Calculated properties

PET-MAD-S 1.6 (machine-learned potential) run on Cu3Si [I4/mmm], (100) surface, 3.6 Å film finished: specific surface energy = 1.47 J m⁻²
PET-OMAD-S (machine-learned potential) run on Mo2TaSbN2 (110) surface [P4mm, no. 99], film 8.7 angstroms in thickness finished: specific surface energy = 1.21 J m⁻²
BLYP run on PtCuAl2 [P4mm] finished: density of states N(E) averaged over approximately EF ± 0.4 eV = 0.312 states/eV per atom
PET-OMat-S (machine-learned potential) run on TaNbMo3 [R3m], (11-20) surface, 9.1 Å film finished: specific surface energy = 2.64 J m⁻²
DFT-PBEsol run on Ti7TaSi8 [Pmmm, no. 47], Mg dopant on a Ti site (site 5 of 5), 1 out of 14 finished: unit cell dimension a = 3.611 Å, cell parameter along the b axis = 7.586 Å, length of lattice vector c = 8.402 Å, doped-site bond distance d_avg, averaged over the 12 nearest neighbours = 2.759 Å, lattice volume change on a per-atom basis = 0.617 %
PBE+D3(BJ) run on ZrNBr [R-3m, no. 166], sheet, 2L finished: EA = 4.61 eV
DFT-PBEsol run on rock-salt RbBr [Fm-3m, no. 225] finished: unit cell dimension a = 6.845 Å [observed: a = 6.89 Å (298 K)]
DFT (LDA) run on AlGaO3 [R3m, no. 160], sheet, 1 monolayer (remark: doubtful) finished: EA = 7.23 eV
PET-OMat-S (machine-learned potential) run on Ta2Ti2C3 [R3m, no. 160], neutral vacant C site (site 3 of 3), vs. pure elements, 28 atoms/cell finished: formation energy E_f = 0.88 eV
rev-vdW-DF2 run on BiSnSbTe4 [R3m, no. 160], sheet, 2L (remark: doubtful) finished: EA = 4.59 eV
RPBE run on GeSn2N4 (010) surface [P2_1/m, no. 11], film 6.6 angstroms in thickness (remark: doubtful: it includes the strain energy of another functional's geometry) finished: specific surface energy = 1.26 J m⁻²
SCAN run on D022 Al3Ti [I4/mmm, no. 139] finished: density of states N(E) averaged over approximately EF ± 0.4 eV = 0.424 states/eV per atom